Computed values

crystal & symmetry & case & lab value & functional & remark & result \\
\hline
In2MnZnF6 & Fm-3m & -1% uniaxial strain along [110] & - & PBEsol+U & - & mean atomic volume 14.5 Å3/atom \\
dinickel boride (Ni$_2$B) & Immm, no. 71 & P = 4 GPa & Ni2B (I4/mcm) at ambient pressure: volume = 8.82 Å³/atom (diffraction) & GGA-PBEsol & - & mean atomic volume 9.1 Å3/atom \\
In1 Sb1 Se3 & P3m1, no. 156 & - & In1 Sb1 Se3 (Pnma): band gap = 0.92 eV (optical measurement) & LDA & - & theoretical smallest direct gap 0.604 eV \\
Hg3 S4 Sn1 & P$\bar{4}$3m, no. 215 & +2% equibiaxial strain in (001), other strain components zero & - & GW (G₀W₀@r2SCAN) & - & theoretical band gap 0.99 eV \\
C$_8$H$_4$Cr$_2$Se$_8$P$_2$ & Cmce, no. 64 & - & - & r2SCAN+rVV10 & - & hole effective mass (harmonic mean over directions) 0.806 m_e \\
Au1 In2 Sb1 & Amm2, no. 38 & - & - & GGA-PBEsol & - & mean atomic volume 25.6 Å3/atom \\
Cu1 Pt1 Sc1 Sn1 & F$\bar{4}$3m, no. 216 & - & - & TASK & - & near-Fermi-level density of states (DOS, window half-width ≈ 0.2 eV) 0.293 states/eV per atom; avg. Fermi velocity v$_F$ 5.769 10⁵ m/s \\
C$_{26}$H$_{12}$F$_6$P$_2$S$_4$ & P$\bar{1}$, no. 2 & - & - & PET-MAD-S 1.6+D3(BJ) (machine-learned potential) & - & incompressibility 11 GPa \\
β-mercury sulfide & - & - & volume = 25.05 Å³/atom (diffraction) & r²SCAN & - & mean atomic volume 26.2 Å3/atom \\
B2 C1 La1 & R$\bar{3}$m, no. 166 & - & - & MACE-MPA-0 (machine-learned potential) & - & minimum optical phonon frequency ω$_{min}$ at the Γ point (imaginary modes negative) 117.7 cm^-1 \\
Al4 In1 P4 Sb1 & R3m, no. 160 & - & - & HSE & - & theoretical band gap 0.91 eV \\
Hf2TeOH2Br2 & Pm & - & - & MGGAC & - & theoretical smallest direct gap 1.724 eV \\
Y3Rh2PdIn3 & P-62m & - & - & PET-OMAD-S (machine-learned potential) & - & G$_{VRH}$ 30.13 GPa; E$_{Hill}$ 82.04 GPa; elastic modulus C$_{11}$ 134.4 GPa; elastic modulus C$_{12}$ 83.99 GPa; elastic modulus C$_{13}$ 85.09 GPa; elastic modulus C$_{33}$ 114.1 GPa \\
B1 In1 N2 & P$\bar{6}$m2, no. 187 & keeping the GaBN$_2$ lattice & - & r2SCAN+rVV10 & - & near-Fermi-level density of states (DOS, window half-width ≈ 0.2 eV) 0.189 states/eV per atom; avg. Fermi velocity v$_F$ 4.016 10⁵ m/s \\
ordered Hf$_{0.75}$Zr$_{0.25}$Se$_2$ & R$\bar{3}$m, no. 166 & - & - & LDA & - & theoretical band gap 0.20 eV \\
Cd1 Pb1 Se3 Sn2 Te1 & Pmmm, no. 47 & - & - & LDA & doubtful & near-Fermi-level density of states (DOS, window half-width ≈ 0.4 eV) 0.110 states/eV per atom \\